DFT results

Within DFT-PBEsol, RbPBr6 (C2/m) (+3% biaxial strain in the (001) plane) is found to have a volume of 35.1 Å³/atom.
Within rev-vdW-DF2, 1T-PtS2 (No. 164) is found to have a volume of 18.2 Å³/atom. As measured, it has a volume of 18.26 Å³/atom (diffraction).
AgY2Mg (No. 123) was studied in DFT (r2SCAN), where its volume equals 25.6 Å³/atom.
SrBrCl (No. 129) (periodic 1/1 multilayer) was studied in PET-MAD-S 1.6 (machine-learned potential), where its volume equals 31.1 Å³/atom.
Zn2PdZr (No. 44) was studied in DFT-PBEsol, where its volume equals 15.7 Å³/atom.
Within PET-OMat-S (machine-learned potential), TaTi3C2N2 (P-6m2) is found to have a volume of 10.2 Å³/atom.
Nb3Ge5As (C2) was studied in DFT (r2SCAN), where its volume equals 16.2 Å³/atom.
SrIrZn2 (R3m) (-4.5% biaxial strain in the (0001) plane) was studied in DFT (r2SCAN), where its volume equals 20.8 Å³/atom.
PbMn4Nb (No. 216) was studied in DFT (r2SCAN), where its volume equals 17.3 Å³/atom.
TaAlBa2O6 (No. 225) was studied in DFT (LDA), where its volume equals 12.2 Å³/atom.
Within vdW-DF2, ordered SnS0.2Se0.4Te0.4 (No. 160) is found to have a volume of 34.1 Å³/atom.
Within DFT (r2SCAN), Mn2LaGe2N (No. 65) is found to have a volume of 16.0 Å³/atom.
Within optB88-vdW, GaCd2CuTe4 (No. 121) is found to have a volume of 31.9 Å³/atom.
Within hybrid DFT (HSE06), AlCo3 (No. 225) is found to have a volume of 11.9 Å³/atom.
TiHf2C3 (No. 139) was studied in DFT-PBEsol, where its volume equals 11.5 Å³/atom.
Within r²SCAN+D3(BJ), ordered TiTaSe0.75S0.25 (No. 107) is found to have a volume of 17.8 Å³/atom.
ordered Mg0.5Cd0.5Se0.5S0.5 (No. 1) was studied in hybrid DFT (HSE06), where its volume equals 25.1 Å³/atom.
β-Y2Si2O7 was studied in PET-OMAD-S (machine-learned potential), where its volume equals 13.0 Å³/atom. Experimentally, it has a volume of 12.91 Å³/atom (100 K, diffraction).
Within DFT (r2SCAN), Mg3N2 (P63/mmc) (-0.75% biaxial strain in the (0001) plane) is found to have a volume of 12.4 Å³/atom.
Within DFT (r2SCAN), SrHfAu2Ga2 (P-6m2) is found to have a volume of 21.4 Å³/atom.
InLiSe2 (No. 166) was studied in hybrid DFT (HSE06), where its volume equals 21.5 Å³/atom.
WO2 (No. 225) ((001) biaxial strain, ε = +1%) was studied in DFT-PBEsol, where its volume equals 9.7 Å³/atom. In experiments on unstrained WO2 (P21/c), the volume is 11.09 Å³/atom (diffraction).
CuRhZn2 (No. 99) was studied in optB88-vdW, where its volume equals 13.3 Å³/atom.
Within AM05, ordered GaP0.2As0.6Sb0.2 (No. 160) is found to have a volume of 23.9 Å³/atom.